Computed values

## Hf$_2$Ti$_2$SnS$_{10}$, Te at the S position (TeS) (next to 1 Sn and 2 Ti) in a sheet, 1 in every 30 substituted
r²SCAN results
E$_{vac}$ − E$_{CBM}$: 5.64 eV

## CaZnSbH (R3m), (11-20) surface, 6.4 Å film
mBEEF results
E$_{vac}$ − E$_{CBM}$: 3.35 eV

## BaCaBiBr (10$\bar{1}$1) surface (No. 166), 4.5 Å thick layer
GGA-PBEsol results
E$_{vac}$ − E$_{CBM}$: 2.71 eV

## K$_2$VCl$_3$F (010) surface (No. 71), 7.3 Å thick layer
LDA+U results
remark: not the ground state
E$_{vac}$ − E$_{CBM}$: 2.00 eV

## Pd$_3$V$_2$S$_8$ (No. 164), 2D slab, 1 layer thick
vdW-DF results
E$_{vac}$ − E$_{CBM}$: 5.10 eV

## HfGeSe (100) surface (No. 129), 11.1 Å thick layer
HSE results
E$_{vac}$ − E$_{CBM}$: 4.28 eV

## CdSiP$_2$ chalcopyrite (110) surface, 6.0 Å thick layer
r2SCAN+D4 results
E$_{vac}$ − E$_{CBM}$: 4.67 eV

## Rb$_2$TeSe$_2$ (110) surface (No. 36), 19.0 Å thick layer
GGA-PBEsol results
E$_{vac}$ − E$_{CBM}$: 3.14 eV

## RbHS (11$\bar{2}$0) surface (No. 160), 12.9 Å thick layer
optB86b-vdW results
E$_{vac}$ − E$_{CBM}$: 2.01 eV

## Cs$_3$NaTe$_4$ (010) surface (No. 71), 12.9 Å thick layer
GGA-PBEsol results
E$_{vac}$ − E$_{CBM}$: 2.77 eV

## Ba$_2$GaSnAs (010) surface (No. 11), 9.2 Å thick layer
r²SCAN results
E$_{vac}$ − E$_{CBM}$: 3.04 eV

## MgZnSe$_2$ (110) surface (No. 122), 8.2 Å thick layer
r²SCAN results
E$_{vac}$ − E$_{CBM}$: 3.35 eV

## HgZn2S3 (R3m), (11-20) surface, 3.9 Å film
HSEsol results
E$_{vac}$ − E$_{CBM}$: 3.42 eV

## NiAu$_2$Sb$_6$ (11$\bar{2}$0) surface (No. 162), 6.8 Å thick layer
r²SCAN results
E$_{vac}$ − E$_{CBM}$: 4.94 eV

## CaMg$_2$AsSb (11$\bar{2}$0) surface (No. 156), 9.0 Å thick layer
HSE results
E$_{vac}$ − E$_{CBM}$: 2.98 eV

## GeS (11$\bar{2}$0) surface (No. 160), 9.4 Å thick layer
DFT-LDA results
E$_{vac}$ − E$_{CBM}$: 4.15 eV
observed: GeS (Pnma): electron affinity = 4.11 eV (photoemission ionisation energy minus band gap)